Simulation summary

NiTaF6 in C2/m
functional: r2SCAN+rVV10
mass per unit volume: 5.493 g/cc
mean distance to the closest neighbouring atom: 1.930 Å
length of lattice vector a: 8.124 Å
b-axis lattice constant: 5.626 Å
c lattice constant: 5.076 Å
angle β between the conventional lattice vectors a and c: 112.9 deg

PdCoCu4 in Pmmm, No. 47
functional: GGA-PBEsol
mass per unit volume: 9.834 g/cc
mean distance to the closest neighbouring atom: 2.495 Å
length of lattice vector a: 2.578 Å
b-axis lattice constant: 3.545 Å
c lattice constant: 7.751 Å
average Cu-site bond length (12 nearest neighbors): 2.555 Å

In2GaBN4 in Amm2, No. 38
functional: r2SCAN meta-GGA
mass per unit volume: 6.428 g/cc
mean distance to the closest neighbouring atom: 1.816 Å
length of lattice vector a: 3.220 Å
b-axis lattice constant: 6.308 Å
c lattice constant: 9.314 Å
average B-site bond length (4 nearest neighbors): 1.725 Å

Ta2Nb7 in C2/m, at 8 GPa
functional: r2SCAN meta-GGA
mass per unit volume: 10.79 g/cc
mean distance to the closest neighbouring atom: 2.794 Å
d_min(Nb–first shell): 2.780 Å
maximum first-shell Nb–neighbour separation r_max: 3.311 Å
ΔV/V0: -4.026 %

C3H9ClSn in P2_1/m, No. 11
functional: HSE06+D3
mass per unit volume: 1.953 g/cc
mean distance to the closest neighbouring atom: 1.257 Å
length of lattice vector a: 6.243 Å
b-axis lattice constant: 7.854 Å
c lattice constant: 6.912 Å
angle β between the conventional lattice vectors a and c: 90.56 deg

Zn2In3AlO8 in R-3m
functional: r2SCAN meta-GGA
mass per unit volume: 6.257 g/cc
mean distance to the closest neighbouring atom: 2.005 Å
length of lattice vector a: 6.210 Å
c lattice constant: 15.02 Å
average In-site bond length (6 nearest neighbors): 2.163 Å

AgBa2Fe2N3 in Cc, No. 9
functional: HSE06 hybrid DFT
mass per unit volume: 6.075 g/cc
mean distance to the closest neighbouring atom: 2.153 Å
length of lattice vector a: 7.102 Å
b-axis lattice constant: 11.83 Å
c lattice constant: 6.982 Å
angle β between the conventional lattice vectors a and c: 91.71 deg

CoFe5 in Amm2
functional: GGA-PBEsol
remark: doubtful
mass per unit volume: 9.459 g/cc
mean distance to the closest neighbouring atom: 2.384 Å
length of lattice vector a: 3.865 Å
b-axis lattice constant: 2.422 Å
c lattice constant: 12.68 Å
average Fe-site bond length (12 nearest neighbors): 2.409 Å

YLa2O4Cl in P4/mmm, No. 123
functional: GGA-PBEsol
mass per unit volume: 5.465 g/cc
mean distance to the closest neighbouring atom: 2.426 Å
length of lattice vector a: 3.954 Å
c lattice constant: 9.059 Å
average Y-site bond length (8 nearest neighbors): 2.396 Å

Mg2NCl in R-3m, No. 166
functional: r2SCAN meta-GGA
mass per unit volume: 2.935 g/cc
mean distance to the closest neighbouring atom: 2.292 Å
length of lattice vector a: 3.289 Å
c lattice constant: 17.77 Å
average Mg-site bond length (3 nearest neighbors): 2.145 Å
experimental value: a = 3.299, c = 17.857 Å (powder X-ray diffraction)

Ca2W2N5 in C2/m
functional: GGA-PBEsol
mass per unit volume: 6.629 g/cc
mean distance to the closest neighbouring atom: 1.970 Å
length of lattice vector a: 12.33 Å
b-axis lattice constant: 3.677 Å
c lattice constant: 5.812 Å
angle β between the conventional lattice vectors a and c: 100.1 deg

Ni12MgSi3 in P4/mmm, No. 123
functional: r2SCAN meta-GGA
mass per unit volume: 7.874 g/cc
mean distance to the closest neighbouring atom: 2.430 Å
length of lattice vector a: 3.500 Å
c lattice constant: 13.99 Å
average Mg-site bond length (12 nearest neighbors): 2.539 Å

Na3TaO4 in I-42m, No. 121
functional: HSE06 hybrid DFT
mass per unit volume: 4.036 g/cc
mean distance to the closest neighbouring atom: 2.031 Å
length of lattice vector a: 5.102 Å
c lattice constant: 9.923 Å
first-shell ⟨d⟩ at the O site: 1.856 Å

FePSe4 in C2/m
functional: r2SCAN+rVV10
mass per unit volume: 5.464 g/cc
mean distance to the closest neighbouring atom: 2.396 Å
length of lattice vector a: 11.96 Å
b-axis lattice constant: 3.427 Å
c lattice constant: 6.061 Å
angle β between the conventional lattice vectors a and c: 99.65 deg

Cd3Sn2SeTe4 in Imm2
functional: r2SCAN meta-GGA
mass per unit volume: 6.742 g/cc
mean distance to the closest neighbouring atom: 3.001 Å
length of lattice vector a: 4.317 Å
b-axis lattice constant: 6.173 Å
c lattice constant: 21.52 Å
average Cd-site bond length (6 nearest neighbors): 3.045 Å

FeCoNi6 in Pmm2, No. 25
functional: GGA-PBEsol
mass per unit volume: 9.236 g/cc
mean distance to the closest neighbouring atom: 2.445 Å
length of lattice vector a: 3.993 Å
b-axis lattice constant: 4.927 Å
c lattice constant: 4.267 Å
average Fe-site bond length (12 nearest neighbors): 2.462 Å

Nb3Ta2W3 in Immm, No. 71
functional: r2SCAN meta-GGA
mass per unit volume: 14.45 g/cc
mean distance to the closest neighbouring atom: 2.753 Å
length of lattice vector a: 3.246 Å
b-axis lattice constant: 4.647 Å
c lattice constant: 18.16 Å
average Ta-site bond length (14 nearest neighbors): 3.009 Å

BePb3S4 in I-42m, No. 121
functional: r2SCAN meta-GGA
mass per unit volume: 5.472 g/cc
mean distance to the closest neighbouring atom: 2.418 Å
length of lattice vector a: 6.204 Å
c lattice constant: 11.96 Å
average Pb-site bond length (4 nearest neighbors): 2.863 Å

TaIrCo2 in Amm2
functional: r2SCAN meta-GGA
mass per unit volume: 15.74 g/cc
mean distance to the closest neighbouring atom: 2.556 Å
length of lattice vector a: 4.232 Å
b-axis lattice constant: 5.343 Å
c lattice constant: 9.165 Å
average Ta-site bond length (12 nearest neighbors): 2.654 Å

Mg6SnSiO2 in P4/mmm, No. 123
functional: r2SCAN meta-GGA
mass per unit volume: 3.494 g/cc
mean distance to the closest neighbouring atom: 2.300 Å
length of lattice vector a: 6.030 Å
c lattice constant: 4.242 Å
average Mg-site bond length (2 nearest neighbors): 2.129 Å

ZrTi2Pt2NiGe3 in P1, No. 1, P1 site ordering, fraction of unlike pairs = 56%
functional: HSE06 hybrid DFT
mass per unit volume: 9.165 g/cc
mean distance to the closest neighbouring atom: 2.489 Å
length of lattice vector a: 7.228 Å
b-axis lattice constant: 7.238 Å
c lattice constant: 7.245 Å

Po2As2Se in R-3m, No. 166
functional: r2SCAN+D3(BJ)
mass per unit volume: 7.792 g/cc
mean distance to the closest neighbouring atom: 2.854 Å
length of lattice vector a: 4.035 Å
c lattice constant: 29.33 Å
average Po-site bond length (3 nearest neighbors): 2.875 Å

Mg4Ta2O9 in P-3c1, No. 165, P-3c1 site ordering, fraction of unlike pairs = 17%
functional: GGA-PBEsol
mass per unit volume: 5.789 g/cc
mean distance to the closest neighbouring atom: 1.932 Å
length of lattice vector a: 5.259 Å
c lattice constant: 14.45 Å
experimental value: Mg4Ta2O9 (P-3c1): a = 5.161, c = 14.043 Å

Pb2Mg4SSe5 in P3m1, No. 156
functional: HSE06 hybrid DFT
mass per unit volume: 4.436 g/cc
mean distance to the closest neighbouring atom: 2.638 Å
length of lattice vector a: 4.245 Å
c lattice constant: 22.52 Å
average Mg-site bond length (4 nearest neighbors): 2.568 Å

URh2Si2 in P4/nmm, No. 129
functional: GGA-PBEsol
mass per unit volume: 10.45 g/cc
mean distance to the closest neighbouring atom: 2.502 Å
length of lattice vector a: 4.034 Å
c lattice constant: 9.768 Å
first-shell ⟨d⟩ at the Rh site: 2.381 Å

PbAg2GeS3Se in P21
functional: HSE06 hybrid DFT
mass per unit volume: 5.747 g/cc
mean distance to the closest neighbouring atom: 2.386 Å
length of lattice vector a: 7.047 Å
b-axis lattice constant: 6.880 Å
c lattice constant: 8.009 Å
angle β between the conventional lattice vectors a and c: 93.30 deg

Fe4O5 in I4/m, No. 87
functional: r2SCAN meta-GGA
mass per unit volume: 4.918 g/cc
mean distance to the closest neighbouring atom: 1.973 Å
length of lattice vector a: 7.556 Å
c lattice constant: 3.588 Å
average Fe-site bond length (6 nearest neighbors): 2.156 Å

Cd6STeSe4 in C2/m
functional: r2SCAN meta-GGA
mass per unit volume: 6.784 g/cc
mean distance to the closest neighbouring atom: 2.780 Å
length of lattice vector a: 7.017 Å
b-axis lattice constant: 12.15 Å
c lattice constant: 6.997 Å
angle β between the conventional lattice vectors a and c: 109.3 deg

CaPd6Bi in Cmmm, No. 65, Cmmm atomic arrangement
functional: r2SCAN meta-GGA
mass per unit volume: 10.80 g/cc
mean distance to the closest neighbouring atom: 2.856 Å
length of lattice vector a: 5.782 Å
b-axis lattice constant: 17.42 Å
c lattice constant: 8.128 Å

Ga5N3As2 in R3m
functional: r2SCAN meta-GGA
mass per unit volume: 5.784 g/cc
mean distance to the closest neighbouring atom: 2.071 Å
length of lattice vector a: 3.505 Å
c lattice constant: 43.74 Å
average As-site bond length (4 nearest neighbors): 2.338 Å

TaFeB2 in Pnma, No. 62
functional: r2SCAN meta-GGA
mass per unit volume: 11.26 g/cc
mean distance to the closest neighbouring atom: 2.000 Å
length of lattice vector a: 5.336 Å
b-axis lattice constant: 3.304 Å
c lattice constant: 8.646 Å
average Ta-site bond length (14 nearest neighbors): 2.574 Å

Zr12In2SnBi in Fm-3, No. 202
functional: r2SCAN meta-GGA
mass per unit volume: 7.567 g/cc
mean distance to the closest neighbouring atom: 2.894 Å
length of lattice vector a: 11.32 Å
average Sn-site bond length (12 nearest neighbors): 3.133 Å